Calculated properties

Compound, Symmetry, Case, Functional, Result, experiment
orthorhombic GeSe, Pmmn, -, r2SCAN+rVV10, bulk modulus 22 GPa, GeSe (Pnma): bulk modulus 37.9 GPa
Ru4ZnAl2Sn, P4/mmm, (211) surface, r2SCAN+rVV10, work function 4.40 eV, -